First-principles data

FeSn4 (P4/mcc) / MACE-MPA-0 (machine-learned potential) / volume 23.5 A^3/atom
triclinic C$_{8}$H$_{8}$OSe$_{2}$ (No. 2), pressure: 2 GPa / rVV10 (remark: doubtful: the cell isn't fully relaxed) / volume 9.8 A^3/atom
monoclinic ordered ZrI$_{0.5}$Cl$_{0.5}$Br$_{2}$ (No. 8), Cm atomic arrangement with 33% mixed pairs / HSE06+D3 / volume 34.4 A^3/atom
monoclinic Hg$_{2}$MgS$_{3}$ (No. 9) / SevenNet-l3i5 (machine-learned potential) / volume 25.8 A^3/atom
monoclinic PbZrBa$_{2}$O$_{6}$ (No. 12) / SevenNet-0 (machine-learned potential) / volume 15.9 A^3/atom
AgFe2GaTe4 (Fmm2) / PET-OMat-S (machine-learned potential) (remark: not the ground state) / volume 30.0 A^3/atom
trigonal In$_{3}$Au$_{3}$Ni$_{3}$Sn (No. 156) / SevenNet-l3i5 (machine-learned potential) / volume 19.8 A^3/atom
tetragonal ScNdOS$_{2}$ (No. 129) / r2SCAN meta-GGA / volume 19.3 A^3/atom
hexagonal CdSe, uniaxially strained by -1.2% along [1$\bar{1}$00] / optB88-vdW / volume 29.9 A^3/atom; vs experiment: unstrained CdSe (P63mc): volume = 28.05 Å³/atom (diffraction)
TlPbBr3 (Pnma) / GGA-PBEsol / volume 32.0 A^3/atom
hexagonal AuAgCs$_{2}$S$_{2}$ (No. 187) / HSE12 / volume 29.4 A^3/atom
Ta5Ag (C2/m) / EAM (force field) (remark: doubtful: it relaxed to a cell whose proportions differ from the given one's by over 8%) / volume 18.2 A^3/atom